Computed values

| Crystal | Space group | System | Theory | Result | observed |
|---|---|---|---|---|---|
| 1T-HfSe₂ | No. 164 | - | PBE+D3(BJ) | V/N 24 Å^3/atom | - |
| hexagonal LaCl3 | P63/m | - | DFT (PBE) | calculated min. direct gap 3.681 eV | band gap = 7.0 eV |
| SnMg₂SiAs₄ | No. 82 | -2% biaxial strain in the (110) plane | DFT (PBEsol) | total energy per atom referenced to zero strain 5.905 meV/atom; ⟨σ∥⟩ (tension positive) -1.778 GPa | - |
| niobium aluminum telluride (Nb₄AlTe₈) | No. 216 | +3% biaxial strain in the (111) plane, other dimensions held | rev-vdW-DF2 | DOS near EF (about ±0.4 eV) 0.547 states/eV per atom | - |